How well do first-principles methods describe KUSi2O7 (P4/mbm)?

Volume. Calculations give 15.93 Å³/atom with r²SCAN+U. Measurements give 15.69 Å³/atom (293 K, diffraction).